Calculated properties

With r²SCAN, we obtain for monoclinic Ca2MnPtSi2O10 (P2/c) a V/N of 11.2 A^3/atom.
Calculations on monoclinic CuMnO2 (C2/m) with r2SCAN+U yield a ρ of 5.40 g/cm³ and a ΔE vs. competing phases of -17 meV per atom. In experiments on it, the density is 5.34 g/cm³ (crednerite).
With r²SCAN, we obtain for the (110) surface of CaSn2O5 (Cmcm) a surface energy of 0.75 J/m2.
With optB86b-vdW, we obtain for orthorhombic RbNaAgSeCl (Cmc2_1) a formation enthalpy of -1.20 eV atom⁻¹.
Calculations on orthorhombic CdSnSe2 (Pnma) with GGA-PBEsol yield a ρ of 5.96 g/cm³ and a ΔE vs. competing phases of 45 meV per atom.
Calculations on Mg5Zn2O7 (R-3m) with HSE06 with spin-orbit coupling where it matters, over all directions yield a conduction-band effective mass of 0.48 mₑ.
With r2SCAN+rVV10, we obtain for the (110) cubic IrSbTe surface (P2_13) a surface energy of 1.63 J/m2.
Calculations on the (0001) rhombohedral NaSnP surface (R-3m) with r2SCAN+rVV10 yield a VBM depth below vacuum of 1.88 eV.
With r²SCAN, we obtain for rhombohedral Pb8ThZr6TcO24 (R3) a calculated band gap of 2.03 eV.
Calculations on monoclinic tantalum(V) oxide (Ta2O5) (C2/m) with HSE yield a calculated minimum direct band gap of 4.20 eV. Experiment gives Ta2O5 (Amm2) a band gap of 4.0 eV (powder, diffuse reflectance).
With r²SCAN, we obtain for monoclinic Dy10TiSi9O34 (Cm) a V/N of 13.3 A^3/atom.
Calculations on La8Bi7IO32 (P1) with r²SCAN yield a V/N of 14.9 A^3/atom.
Calculations on the (010) surface of LiMnPd14S16 (Cm) with r²SCAN yield a surface energy of 1.06 J/m2.
Calculations on scheelite scandium vanadate with HSE yield a calculated band gap of 3.98 eV. In the lab, ScVO4 (I41/amd) shows an optical gap of 3.49 eV (77 K, lowest band of the luminescence excitation spectrum).
With HSE, we obtain for monoclinic lutetium pyrogermanate (Lu2Ge2O7) (C2/m) a calculated minimum direct band gap of 5.75 eV and a bandgap calculated with spin–orbit coupling (SOC) of 5.74 eV.
With r2SCAN+rVV10, we obtain for NiAs-type magnesium selenide (P6_3/mmc) a ρ of 4.21 g/cm³, a ΔE vs. competing phases of 13 meV per atom and a cohesive energy (E_coh) of 3.72 eV atom⁻¹. Experimentally, MgSe (phase not stated) has a density of 4.21 g/cm³ and a cohesive energy of 662 kJ/mol (heats of formation).
With HSE, we obtain for tetragonal ZnBeTe2 (I-42d) a calculated minimum direct band gap of 2.87 eV and a bandgap calculated with spin–orbit coupling (SOC) of 2.50 eV.
With r2SCAN+U, we obtain for tetragonal CoMnO2 (I-42d) a largest atomic magnetic moment of 3.99 Bohr magnetons, a magnetization of 0.47 T and a FM stabilisation energy against the most favourable competing order of -151 meV per magnetic atom.
With r²SCAN, we obtain for tetragonal KIr4Zn2As2 (P4/mmm) a shear elastic modulus of 42 GPa and a Young's modulus E of 107 GPa.
Calculations on NaLiCdGeO4 (Pc) with HSE yield a calculated band gap of 3.96 eV.
Calculations on the (0001) hexagonal Co2NbAl surface (P6_3/mmc) with r²SCAN yield a surface energy of 2.46 J/m2.
With r2SCAN+rVV10, we obtain for NaCaSn3GeAs4 (R-3m) a calculated band gap of 0.00 eV.
Calculations on the (001) tetragonal MnAuHg surface (P4mm) with r²SCAN yield a surface energy of 0.48 J/m2.
With r2SCAN+rVV10, we obtain for tetragonal K2Ge2SiO7 (P-42_1m) a formation enthalpy of -2.24 eV atom⁻¹.
With r2SCAN+U, we obtain for a neutral vacancy on the oxygen sublattice in triclinic Sn8W8O33 (P1) (oxygen chemical potential at its upper limit) an E_form of 1.14 eV.
Calculations on orthorhombic SrCo2GeN (Cmcm) with r²SCAN yield a V/N of 14.7 A^3/atom.
With r²SCAN, we obtain for Co2Ni2Cu (R3m) a formation enthalpy of 0.05 eV atom⁻¹.
Calculations on trigonal Co2ReO4(OH)3 (P-3) (scheme: MBD-FI, parts: layers) with HSE06+TS (on r2SCAN+U+rVV10's structures) yield an exfoliation energy from HSE06 with the Tkatchenko–Scheffler correction of 14.4 meV/Å^2.
With HSEsol, we obtain for monoclinic disodium disulfate (Na2S2O7) (C2) a formation enthalpy of -1.73 eV atom⁻¹. Experimentally, Na2S2O7 (P-1) has a formation enthalpy of -1938 kJ/mol (298 K).
With r²SCAN, we obtain for orthorhombic Hf2GeSb (Cmcm) a bulk modulus K of 103 GPa.
Calculations on ZrAl4C4 (P-3m1) with HSE yield a magnetic moment of 0.00 μB per atom.
With r2SCAN+rVV10, we obtain for tetragonal Li7BiTe2 (I4/mmm) a ρ of 4.04 g/cm³, a ΔE vs. competing phases of 16 meV per atom and a cohesive energy (E_coh) of 2.83 eV atom⁻¹.